First-principles data

CdZnO2 in Pmc21, +1% uniaxial strain along [100] by PET-OMat-S (machine-learned potential) => volume 14.6 Å³/atom
Heusler FeNi2Si in Fm-3m by GGA-PBEsol => volume 10.8 Å³/atom
2H-CuInO2 in P6_3/mmc, #194 by PBE+D3 => volume 14.1 Å³/atom [observed: CuInO2 (R-3m): volume = 13.60 Å³/atom (diffraction)]
B1 ZnO by GGA-PBE => volume 10.1 Å³/atom [observed: ZnO (P63mc): volume = 11.90 Å³/atom (293 K, diffraction)]
Mo4Cr4CN7 in P3m1, #156, -1% biaxial strain in the (0001) plane by MACE-MPA-0 (machine-learned potential) => volume 9.1 Å³/atom
SnO2 in I4/mmm by r²SCAN => volume 29.5 Å³/atom [observed: SnO2 (P42/mnm): volume = 11.91 Å³/atom (diffraction)]
MgCd2Zn3O6 in Cm, #8, +2.4% biaxial strain in the (100) plane by GGA-PBEsol => volume 13.4 Å³/atom
Sn3Ge4C in P3m1, #156 by SevenNet-0 (machine-learned potential) (remark: doubtful: it relaxed to a cell whose proportions differ from the given one's by over 8%) => volume 24.0 Å³/atom
fcc Zr by GGA-PBEsol => volume 22.2 Å³/atom [observed: Zr (Im-3m): volume = 23.72 Å³/atom (diffraction)]
CsRbSiBrI5 in Imm2, #44, +1.6% biaxial strain in the (001) plane by SevenNet-0 (machine-learned potential) => volume 42.7 Å³/atom
L12 Fe3Ga in Pm-3m, #221 by CHGNet 0.3.0 (machine-learned potential) => volume 12.0 Å³/atom [observed: volume = 12.67 Å³/atom (diffraction)]
SnGe2SeTe2 in P3m1, -1.5% biaxial strain in the (0001) plane by PET-OMAD-S (machine-learned potential) => volume 26.0 Å³/atom
Ge4Si3C3 in R3m by rev-vdW-DF2 => volume 16.5 Å³/atom
Te2MoO9 in Cmmm, #65 by GGA-PBEsol => volume 14.4 Å³/atom
B1 MgO by PET-MAD-S 1.6 (machine-learned potential) => volume 9.3 Å³/atom [observed: volume = 9.34 Å³/atom (296 K, diffraction)]
ordered Ga0.5In0.5P in P3m1, #156 by r²SCAN => volume 23.0 Å³/atom
NiTe2 in Pa-3, #205 by LDA => volume 20.9 Å³/atom [observed: NiTe2 (P-3m1): volume = 22.94 Å³/atom (diffraction)]
ordered Hf0.25Zr0.75C in Pm-3m, #221 by PET-OMat-S (machine-learned potential) => volume 12.9 Å³/atom
Hf3V3Al6C10 in P-3m1, #164 by GGA-PBEsol => volume 10.9 Å³/atom
Ag2ZnSnS4 in I-42m by r²SCAN => volume 22.9 Å³/atom
TiNb2MoN4 in P3m1, #156 by PET-MAD-S 1.6 (machine-learned potential) => volume 10.4 Å³/atom
LaCr9Si4 in I4/mcm by GGA-PBE => volume 13.7 Å³/atom
Mn3InN in Pm-3m by SCAN (remark: doubtful) => volume 13.0 Å³/atom
CoPdSi2 in P2_1, #4, +1.2% uniaxial strain along [100] by LDA => volume 12.0 Å³/atom